In experiments on CrKSe2 (R-3m), the saturation moment per atom is 0.6825 μB (in a saturating field, 2 K, vibrating-sample magnetometry). Calculations on rhombohedral CrKSe<sub>2</sub> [R-3m, #166] with PBEsol+SOC yield a net magnetic moment of 0.75 μB per atom.
Calculations on VAlF5 [Immm] with r2SCAN meta-GGA yield a net magnetic moment of 0.43 μB per atom.
Calculations on tetragonal La<sub>2</sub>NiO<sub>6</sub>Sn [P4/mmm, #123] with DFT (PBEsol) yield a net magnetic moment of 0.06 μB per atom.
With HSE06 hybrid DFT, we obtain for CaCoNiGe2 [P42/mmc] a net magnetic moment of 0.32 μB per atom.
Calculations on trigonal CuNi [P3m1, #156] (under an applied pressure of 4 GPa) with DFT-LDA yield a net magnetic moment of 0.18 μB per atom.
Calculations on tetragonal Fe<sub>2</sub>InTi [P4/mmm, #123] with BEEF-vdW yield a net magnetic moment of 0.28 μB per atom.
With DFT (PBEsol), we obtain for U2N2Te [I4/mmm, #139] (applied [100]–[001] shear of +3.6%) a net magnetic moment of 0.80 μB per atom.
With HSE06 hybrid DFT, we obtain for trigonal Co<sub>3</sub>CuSn<sub>4</sub> [P3m1, #156] a net magnetic moment of 0.71 μB per atom.
Calculations on cubic Cu<sub>3</sub>Fe<sub>4</sub>O<sub>12</sub>Y [Im-3, #204] (moments aligned in the same direction) with DFT (PBEsol) (remark: doubtful) yield a net magnetic moment of 0.34 μB per atom.
Calculations on MnRhCoSi [F-43m] (-1% biaxial strain in the (001) plane) with r2SCAN meta-GGA yield a net magnetic moment of 1.25 μB per atom.
With HSE06 hybrid DFT, we obtain for monoclinic BiMn<sub>2</sub>Na<sub>3</sub>O<sub>6</sub> [C2/m, #12] a net magnetic moment of 0.00 μB per atom.
With DFT-LDA, we obtain for Sn2MnReO6 [Fm-3m] (remark: doubtful) a net magnetic moment of 0.16 μB per atom.
Calculations on monoclinic CaIrO<sub>6</sub>Sr<sub>2</sub> [P2<sub>1</sub>/c, #14] with OFR2 (remark: not the ground state) yield a net magnetic moment of 0.29 μB per atom.
With r²SCAN+rVV10, we obtain for trigonal NbS<sub>2</sub>Se<sub>2</sub>V [P-3m1, #164] a net magnetic moment of 0.19 μB per atom.
With r2SCAN meta-GGA, we obtain for TbCuAs2 [P4/nmm, #129] (ε_biax = +1.5% in the (001) plane, all other strains zero) a net magnetic moment of 1.52 μB per atom.
With LDA+SOC, we obtain for UPdAs2 [P4/nmm] a net magnetic moment of 0.21 μB per atom.
With r2SCAN meta-GGA, we obtain for cubic nickel germanate [Fd-3m, #227] (-1.5% strain applied along the [110] axis) a net magnetic moment of 0.57 μB per atom.
Calculations on hexagonal Co<sub>6</sub>Ge<sub>6</sub>U [P6/mmm, #191] (+2.4% strain applied along the [11-20] axis) with r2SCAN meta-GGA yield a net magnetic moment of 0.60 μB per atom.
Calculations on orthorhombic CoIr<sub>2</sub>Ru [Pmmm, #47] (moments aligned ↑↑↓) with PBEsol+SOC yield a net magnetic moment of 0.00 μB per atom.
Calculations on orthorhombic Pd<sub>3</sub>Rh [Pmmn, #59] with DFT (PBEsol) (remark: doubtful) yield a net magnetic moment of 0.51 μB per atom.
With DFT-LDA, we obtain for tetragonal FeMn<sub>2</sub>Ni<sub>3</sub> [P4/mmm, #123] a net magnetic moment of 0.61 μB per atom.
Calculations on tetragonal CoPt<sub>5</sub> [P4/mmm, #123] with OFR2 yield a net magnetic moment of 0.46 μB per atom.
Calculations on tetragonal BiFe<sub>2</sub>Pd<sub>9</sub> [I4/mmm, #139] (under an applied pressure of 10 GPa) with DFT (PBEsol) (remark: not the ground state) yield a net magnetic moment of 0.73 μB per atom.
With PBEsol+SOC, we obtain for LaCeNi2Bi2 [P-4m2] a net magnetic moment of 0.13 μB per atom.
Calculations on tetragonal CuHf<sub>5</sub>Mn<sub>4</sub> [P4/mmm, #123] (+2.4% strain applied along the [110] axis) with SOGGA yield a net magnetic moment of 0.00 μB per atom.
Calculations on pyrolusite (manganese dioxide) ((001)-plane biaxial strain: +1.5%, cell clamped out of plane) with HSE06 hybrid DFT yield a net magnetic moment of 0.00 μB per atom.
With r2SCAN meta-GGA, we obtain for trigonal F<sub>6</sub>InMnV [P-31c, #163] a net magnetic moment of 0.78 μB per atom.
With r2SCAN meta-GGA, we obtain for tetragonal Co<sub>4</sub>CuNi<sub>2</sub>Pt [P4mm, #99] a net magnetic moment of 1.18 μB per atom.
When CoGeMn2 (F-43m) is measured, the saturation moment per atom is 0.7475 μB (polycrystal, 5 K, SQUID). With rVV10, we obtain for tetragonal CoGeMn<sub>2</sub> [P4/mmm, #123] a net magnetic moment of 1.30 μB per atom.
Calculations on double perovskite Ba<sub>2</sub>CuO<sub>6</sub>Os with DFT (PBEsol) yield a net magnetic moment of 0.16 μB per atom.
Calculations on monoclinic Ir<sub>5</sub>Mn [Pm, #6] (under an applied pressure of 4 GPa) with DFT (PBEsol) yield a net magnetic moment of 0.24 μB per atom.
Calculations on orthorhombic FeIr<sub>3</sub>Nb<sub>2</sub> [Cmmm, #65] with r2SCAN meta-GGA yield a net magnetic moment of 0.21 μB per atom.